crystal & space group & case & experimental value & functional & remark & result \\
\hline
Mo2MnRh3 & P4/mmm & - & - & r2SCAN & - & average volume per atom 14.3 Å^3/atom \\
BeICl & P42/nmc & temperature: 300, bands: hse06, carriers: holes, doping: 19 & - & strained cells' levels (r²SCAN, without spin-orbit coupling) & - & hole deformation potential 2.6 eV \\
La$_{4}$Pt$_{3}$ & I-43d & - & - & r2SCAN & - & transport spin polarisation P$_{t}$ (negative for minority spin) 0.0 %; lowest intraband plasma frequency over all polarization directions 1.99 eV; ω$_{p}$ (maximum over directions) 1.99 eV; ρ × λ 27.1 10⁻¹⁶ Ω m²; resistivity–mean free path product along the most favorable axis 27.1 10⁻¹⁶ Ω m²; resistivity scaling figure of merit ρ$_{0}$ × λ (worst axis) 27.1 10⁻¹⁶ Ω m² \\
cubic perovskite MgCoH$_{3}$ & - & - & - & r2SCAN & - & average volume per atom 7.2 Å^3/atom \\
CsCu$_{3}$S$_{3}$ & P-62m & wavelength: 633, thickness: 10 & - & PBE & - & b* color value (+ yellow, − blue) 47; CIELAB chroma 49; α$_{sol}$ (flat surface) 58 %; luminous transmittance T$_{lum}$ at a film thickness of 10 nm 95 %; width of the spectral range with hyperbolic behavior 1.27 eV \\
La$_{2}$Ni$_{2}$Cl & C2/m & - & - & r2SCAN & - & net magnetization 0.00 μB per atom \\
PdTe2 & P-3m1 & - & plasma energy 4.5 eV (roughly, in the basal plane, at a low temperature, from the optical conductivity's spectral weight, on a single crystal) & PBEsol & - & phonon-limited electrical resistivity at 300 K in the lowest-resistivity direction 16.49 uOhm cm; electrical resistivity anisotropy ratio (max/min) 1.22; phonon-limited electrical resistivity at 77 K from the Ziman formula 3.51 uOhm cm; relative temperature coefficient of the electron-phonon resistivity, d(ln ρ)/dT, at 300 K 0.35 % per K; electron momentum relaxation time at 300 K (Drude model) 8.4 fs; plasma frequency (PBEsol) 5.76 eV \\
KLiCdS$_{2}$ & I-4m2 & - & - & r2SCAN & - & ε(0) 12.4 \\
CuF$_{2}$ & P2$_{1}$/c & - & CuF2 (monoclinic distorted rutile, P21/c): ordered moment 0.75 μB (for Cu, neutron powder diffraction) & r2SCAN & - & maximum magnetic moment on an individual atom 0.74 μB; magnetisation μ$_{0M}$ 0.00 T; energetic preference for ferromagnetism over the lowest-lying alternative ordering -34 meV per magnetic atom \\
Th3P4-type Th$_{3}$Sb$_{4}$ & - & - & - & r2SCAN & - & formation energy -1.11 eV/atom \\
anti-Th3P4-type La$_{4}$Bi$_{3}$ & - & - & - & r²SCAN+rVV10 & - & maximum magnetic moment on an individual atom 0.28 μB; magnetisation μ$_{0M}$ 0.13 T; Fermi-level spin polarization magnitude 13 %; energetic preference for ferromagnetism over the lowest-lying alternative ordering 11 meV per magnetic atom \\
AuGeAs & R3m & - & - & optB86b-vdW & - & average volume per atom 24.4 Å^3/atom \\
YPd$_{2}$Sb & Fm-3m & compare: mixture & - & BEEF-vdW & - & BEEF-vdW formation energy -0.857 eV/atom; σ(ΔE$_{f}$) over the BEEF-vdW ensemble 0.091 eV/atom; ensemble error estimate for the energy with respect to the mixture of competing phases 54 meV/atom; share of ensemble functionals that energetically favor it over the mixture of competing phases 19 % \\
NaTaN$_{2}$ & R-3m & - & - & HSE06 & - & calculated bandgap energy 2.25 eV \\
LuAgMgS3 & P3m1 & start: r²SCAN & - & G₀W₀@r²SCAN & - & minimum direct G0W0 band gap (r2SCAN starting point) 2.61 eV; difference between the direct and fundamental band gaps (G0W0 from r2SCAN) 0.51 eV \\
Rb$_{2}$O & Pnma & - & - & HSE06 & - & calculated bandgap energy 3.39 eV \\
Nd3GaO6 & Cmc21 & - & - & r2SCAN & 4f moments left out & net magnetization 0.00 μB per atom \\
MoTe$_{2}$ & P6$_{3}$/mmc & - & - & HSE06 & - & assured DOS mass m$_{d}$* for holes from HSE06 1.46 m₀; in-plane ⟨m$_{h}$*⟩ (HSE06) 0.94 m₀ \\
Li2Ca3Hf8N12 & R-3m & - & - & r²SCAN+rVV10 & - & lowest principal plasma energy 0.83 eV; α$_{sol}$ (flat surface) 51 %; −ε′/ε″ (633 nm) 1.16; reflectance (633 nm) 51 %; visible light transmittance of a film 10 nm thick 83 %; absolute reflectance anisotropy between polarizations at 633 nm 29 points \\
LaAg$_{2}$In$_{2}$ & I4/mmm & - & - & r2SCAN & - & density 7.94 g/cm3; decomposition energy ΔE$_{d}$ (compound minus competing phases) 36 meV/atom; energy of cohesion 3.27 eV/atom; density of states at the Fermi level 0.53 per eV per atom \\
Sr$_{7}$Ag$_{3}$ & P6$_{3}$mc & - & - & r2SCAN & - & density 3.82 g/cm3; energy of cohesion 2.29 eV/atom \\
LiPd2Ag2 & R-3m & - & - & r2SCAN & - & r2SCAN square-wire resistivity ρ (w = 8 nm, T = 300 K) 7.9 uOhm cm \\
VReO$_{6}$ & P1 & - & - & r2SCAN & - & calculated bandgap energy 2.19 eV \\
BaGeSiH & P4/nmm & wavelength: 633, thickness: 10 & - & r²SCAN, for the best-conducting or the mean polarisation & - & lowest plasmon resonance energy (max-conductivity or avg. polarization) 11.59 eV \\